First-principles data

In4Se3 (Pnnm) / optB86b-vdW / calculated smallest direct band-gap energy Eg,dir: 0.07 eV [experiment: band gap 0.62 eV (optical measurement)]
δ-NaAsSe₂ / r2SCAN+D3 / V/N: 25.6 Å³/atom [experiment: volume 26.13 Å³/atom (diffraction)]
zircon-type LuPO₄ (I4₁/amd) / vdW-DF3-opt2 / polycrystalline shear modulus G: 72.4 GPa / polycrystalline Young's modulus E: 188 GPa / polycrystalline Poisson's ratio ν: 0.300 / elastic constant C11: 297 GPa / elastic constant C12: 31.8 GPa / elastic constant C13: 103 GPa [experiment: shear modulus 73.3 GPa (Hill average of elastic constants measured by Brillouin scattering), Young's modulus 192.1 GPa (Hill average of elastic constants measured by Brillouin scattering), Poisson's ratio 0.31 (Hill average of elastic constants measured by Brillouin scattering), C11 320 GPa (Brillouin scattering), C12 36 GPa (Brillouin scattering), C13 115 GPa (Brillouin scattering)]
Ba₃ThSe₇ (Imm2) / GGA-PBEsol / length of lattice vector a: 5.767 angstrom / length of lattice vector b: 12.367 angstrom / lattice constant c: 9.426 angstrom
chalcopyrite CuGaSe₂, with r2SCAN cell and atomic positions / r2SCAN with spin-orbit coupling / calculated electronic band gap: 0.54 eV [experiment: band gap 1.68 eV (chalcopyrite, 300 K)]
Mn₃Ta₂O₈ (I4₁/a) / GGA-PBEsol (remark: in its own antiferromagnetic order) / net magnetization: 0.00 Bohr magnetons per atom
CaWO₄ (I4₁/a), with r2SCAN cell and atomic positions / HSE / calculated electronic band gap: 5.69 eV
wurtzite GaN (P6₃mc) / r2SCANh / calculated electronic band gap: 3.13 eV [experiment: band gap 3.4 eV (wurtzite, optical)]
rock-salt YN, with r2SCAN cell and atomic positions / G0W0 from PBE / calculated smallest direct band-gap energy Eg,dir: 1.39 eV [experiment: smallest direct gap 1.45 eV (powder, optical absorption edge)]
delta-WC / r2SCAN0 / formation energy per atom: -0.18 eV per atom [experiment: formation enthalpy -9.1 kcal/mol (hexagonal)]
B-type Sm₂O₃ / r2SCAN+rVV10 / V/N: 14.8 Å³/atom [experiment: volume 14.97 Å³/atom (diffraction)]
YCd4O(BO3)3 (Cm), on the r2SCAN structure / r2SCANh / calculated electronic band gap: 3.52 eV
Ag₇PbP₃S₁₂ (P2₁/c), with r2SCAN cell and atomic positions / HLE17 / calculated smallest direct band-gap energy Eg,dir: 2.46 eV
zircon LuVO₄ / r2SCAN+D4 (remark: without LO-TO splitting) / highest phonon wavenumber at q = 0 (without LO–TO splitting): 928 cm⁻¹ [experiment: highest zone-centre phonon 899 cm⁻¹ (Raman)]
columbite CoNb₂O₆ / PBE+D3 (remark: D3 may have made this false; of the electrons alone, at long wavelengths) / real part of the refractive index: 2.82 / refractive index anisotropy (Δn): 0.290
CaSnO3 (Pnma) / r2SCANh / formation energy per atom: -2.50 eV per atom